Crystal  Space group  Case  Functional  Theoretical band gap [eV]  experimental value
grumiplucite (Bi2HgS4)  -  -  DD-r2SCANH with spin-orbit coupling  1.43  band gap = 1.41 eV (powder, diffuse reflectance)
NOBr  Pnma  -  HSE06+D3  2.88  -
ordered Mg0.75Zn0.25Se  #121  -  HSEsol  3.23  -
TiCo7  Fm-3m  -  DFT (r2SCAN)  0.00  -
calcium copper chromium oxide (CaCu3Cr4O12)  #204  -  DFT (r2SCAN)  0.00  -
sodium nickel sulfide (Na5NiS4)  #121  -  hybrid DFT (HSE06)  1.65  -
Al3CrO6  R3  -  r2SCANh  5.08  -
LaWO4Br  #2  start: HSE06  GW (G0W0 from HSE06)  5.38  -
KNaC2  P213  -  DD-r2SCANH  7.02  -
W2O3Cl4  #12  -  r2SCAN+rVV10  0.00  -
Mg2Cu intermetallic  #70  -  DFT (PBE)  0.00  band gap = 0 eV (metallic, no gap)
Tl2Hg3Se4  Pnma  -  hybrid DFT (HSE06)  1.52  Tl2Hg3Se4 (C2/c): optical gap = 1.57 eV (at an unstated temperature)
vulcanite cupric telluride  -  -  hybrid DFT (HSE06)  0.00  -
BaPdS2  Cmcm  -  hybrid DFT (HSE06)  1.16  -
MgZrF6 (magnesium fluorozirconate)  #44  -  hybrid DFT (HSE06)  7.69  -
barium cobalt tungsten oxide (Ba2CoWO6)  #225  -  hybrid DFT (HSE06)  3.50  band gap = 2.46 eV (powder, diffuse reflectance)